First-principles data

Within DFT-PBEsol, wurtzite ZnS (P63mc) (+0.8% uniaxial strain along [0001]) is found to have a mean transverse strain of -0.196 %.
Within DFT-PBEsol, L21 HfPd2Al is found to have an energy of formation of -0.84 eV per atom.
As measured, K2AuP (Cmcm) has a volume of 27.90 Å³/atom (diffraction). K2AuP (Cmcm) was studied in rSCAN, where its volume equals 28.0 Å³ per atom.
Measurements on MgO (Fm-3m) at ambient pressure find a volume of 9.34 Å³/atom (300 K, diffraction). Within LAK, magnesium monoxide (at a pressure of 4.5 GPa) is found to have a volume of 9.0 Å³ per atom.
LiHgAs (F-43m) was studied in PET-OMat-S (machine-learned potential), where its bulk modulus equals 46 GPa.
Within revPBE, δ-AuSn (P6_3/mmc) is found to have a density of states within about 0.2 eV of the Fermi level of 0.326 states/eV per atom and a mean Fermi velocity of 11.53 10⁵ m/s.
GaAl2P2As (I-4m2) was studied in GFN1-xTB (tight binding), where its elastic constant C44 equals 45.06 GPa, its Poisson's ratio (Hill average) equals 0.282, its Vickers hardness (empirical estimate) equals 5.248 GPa, its longitudinal speed of sound in a polycrystal equals 5.887 km/s, its transverse speed of sound in a polycrystal equals 3.241 km/s and its elastic Debye temperature equals 385.0 K.
Within DFT-PBE, Ni3S2 (R32) is found to have a density of states within about 0.2 eV of the Fermi level of 0.419 states/eV per atom.
Experimentally, unstrained Mg2Si (antifluorite, Fm-3m) has a band gap of 0.77 eV (0 K, indirect). dimagnesium silicide (Fm-3m) (uniaxial [001] strain of -1.5%) was studied in DFT (LDA) (remark: doubtful: so small a gap may close between the k-points), where its computed band gap equals 0.04 eV.
NaAsCO (R3m) was studied in DFT (LDA), where its volume equals 25.7 Å³ per atom.
CsCl-type PdCa was studied in DFT-PBEsol, where its bulk modulus equals 63 GPa.
Measurements on C (P63/mmc) find a volume of 5.66 Å³/atom (diffraction). lonsdaleite (C) (P63/mmc) was studied in DFT-PBEsol, where its volume equals 5.6 Å³ per atom.
When unstrained VB2 (P6/mmm) is measured, the volume is 7.82 Å³/atom (diffraction). Within DFT-PBEsol, AlB2-type VB2 (P6/mmm) (+0.75% uniaxial strain along [11-20]) is found to have a volume of 7.7 Å³ per atom.
Within DFT-PBEsol, Zr2CP (P-3m1) is found to have an elastic Debye temperature of 452.1 K.
hcp elemental magnesium (P6_3/mmc) (+0.5% biaxial strain parallel to (0001)) was studied in DFT-PBE, where its lowest optical phonon at the zone centre (negative if imaginary) equals 160.5 cm⁻¹.
Measurements on TlCl (phase not stated) find a hole mass of 0.98 m_e (transverse, polaron mass, 100 ellipsoid, at 5 K or lower, cyclotron resonance). thallium monochloride (Fm-3m) was studied in WC, where its hole mass (harmonic mean over directions) equals 0.381 m_e.
Experimentally, Li2CN2 (I4/mmm) at ambient pressure has a volume of 11.78 Å³/atom (diffraction). dilithium cyanamide (I4/mmm) (at a pressure of 3 GPa) was studied in PET-OMat-S (machine-learned potential), where its volume equals 11.2 Å³ per atom.
Within DFT-PBEsol, NiPtAl (I4mm) is found to have a density of 12.14 g/cm³, a mean distance to the nearest neighbour of 2.474 Å, a lattice constant a of 2.865 Å, a lattice constant c of 9.355 Å and a mean distance from the Pt site to its 14 nearest neighbours of 2.750 Å.
Within DFT-r2SCAN, RuTi (Pm-3m) (with the lattice vectors of RuAl) is found to have an elastic Debye temperature of 558.6 K.
Within PW91, TaSi (Pm-3m) is found to have a volume of 15.8 Å³ per atom.
As measured, ZrGeO4 (I41/a) has a bulk modulus of 238 GPa (high-pressure angle-dispersive powder X-ray diffraction). scheelite-type zirconium orthogermanate was studied in DFT-PBEsol, where its bulk modulus equals 224 GPa.
Experimentally, unstrained SiC (3C, F-43m) has a smallest direct gap of 6.0 eV (298 K). 3C-SiC (F-43m) (+2% uniaxial strain along [001], other dimensions held) was studied in HSE06@PBE, where its computed smallest direct gap equals 5.715 eV.
KLiSe (P4/nmm) was studied in DFT-PBEsol (remark: without LO-TO splitting), where its top optical phonon equals 370 cm⁻¹.
Within PBEsol on HSE06 bands with spin–orbit coupling, antifluorite disodium selenide is found to have an electron mobility at 300 K (mean over directions) of 104.5 cm²/(V s), an electron mobility at 300 K (in the strained plane, on average) of 104.5 cm²/(V s) and an electron mobility at 300 K (normal to the strained plane) of 104.5 cm²/(V s).